Simulation summary

## rhombohedral CdAlSbS (R3m, rhombohedral)
PBEsol results
bulk modulus: 55 GPa

## zinc-blende CdO
PET-MAD-S 1.6 (machine-learned potential) results
volume: 16.2 Å3/atom
experiment: CdO (Fm-3m): volume 12.95 Å³/atom (diffraction)

## rhombohedral VSn2S3Se3 (R3, rhombohedral)
r2SCAN+D3(BJ) results
N(E) within ~0.2 eV of E_F: 0.280 states/eV per atom

## rhombohedral BaRuAs2 (R-3m, rhombohedral)
PBEsol results
remark: doubtful
average band velocity magnitude at E_F: 3.151 10⁵ m/s